Simulation summary

| crystal | symmetry | case | experimental value | functional | remark | result |
|---|---|---|---|---|---|---|
| cesium lead bromide (CsPbBr₃) | Cmcm | bromine-site sulfur (S_Br) (4-fold site), substituted fraction x = 1/18 | - | HSE06 hybrid DFT | - | calculated width of the largest electronic gap close to EF 2.685 eV; calculated E_LUMO − E_HOMO 0.000 eV |
| gamma-lithium thiophosphate | - | neutral argon at an interstitial site (Arᵢ), 32 atoms/cell | - | AM05 | - | calculated width of the largest electronic gap close to EF 2.622 eV; calculated E_LUMO − E_HOMO 2.622 eV |
| trirutile-type MgBi₂O₆ | - | magnesium-site indium (In_Mg), 12.5% In doping | undoped MgBi2O6 (trirutile, P42/mnm): band gap = 1.66 eV (powder, UV-Vis diffuse reflectance) | HSE06 hybrid DFT | - | calculated width of the largest electronic gap close to EF 0.933 eV; calculated E_LUMO − E_HOMO 0.000 eV |
| NaSrLaBr6 | P3 | neutral La interstitial, 27-atom cell | - | HSE06 hybrid DFT | - | calculated width of the largest electronic gap close to EF 3.872 eV; calculated E_LUMO − E_HOMO 0.311 eV; total magnetization of the cell 3 Bohr magnetons; maximum atom-resolved spin moment 0.743 Bohr magnetons |
| vacancy-ordered double perovskite rubidium hexachloroplatinate | - | - | - | evGW0@r2SCAN | - | calculated width of the largest electronic gap close to EF 4.825 eV; calculated E_LUMO − E_HOMO 4.825 eV |
| F6 Mn1 Sn1 | P1̄ | - | - | HSE06 hybrid DFT | - | calculated width of the largest electronic gap close to EF 4.113 eV; calculated E_LUMO − E_HOMO 4.113 eV; maximum atom-resolved spin moment 4.481 Bohr magnetons |
| beta-CaB₂H₈ | P4₂/m | boron-site aluminum (Al_B), substituted fraction x = 1/8 | - | HSE06 hybrid DFT | - | calculated width of the largest electronic gap close to EF 5.957 eV; calculated E_LUMO − E_HOMO 5.957 eV |
| Ag2SnSe3 | Cm | neutral Se vacancy (next to 3 Ag and 1 Sn), 36-atom cell | undoped Ag2SnSe3 (phase not stated): band gap = 0.81 eV (293 K, photoelectric gap, photoconductivity) | PBE0-1/3 | - | calculated width of the largest electronic gap close to EF 2.286 eV; calculated E_LUMO − E_HOMO 2.286 eV |
| magnesium orthotitanate (Mg₂TiO₄) | P4₁22 | magnesium-site antimony (Sb_Mg) (4-fold site), substituted fraction x = 1/8 | - | vdW-DF-cx | doubtful | calculated width of the largest electronic gap close to EF 1.517 eV |
| fergusonite lutetium tantalate | C2/c | tantalum-site calcium (Ca_Ta), substituted fraction x = 1/4 | - | HISS | - | calculated width of the largest electronic gap close to EF 2.981 eV; calculated E_LUMO − E_HOMO 0.397 eV; total magnetization of the cell 3 Bohr magnetons; maximum atom-resolved spin moment 0.759 Bohr magnetons |
| K2TaNbO6 | I4mm | - | KTa0.5Nb0.5O3 (alloy): band gap = 3.6 eV | PBEsol+U | - | calculated width of the largest electronic gap close to EF 1.667 eV; calculated E_LUMO − E_HOMO 1.667 eV |
| Be3Zn3SeTe5 | P3m1 | I substituting for Te (site 5 of 5), 1 in 15 | - | HSE06 hybrid DFT | - | calculated width of the largest electronic gap close to EF 2.097 eV; calculated E_LUMO − E_HOMO 0.000 eV |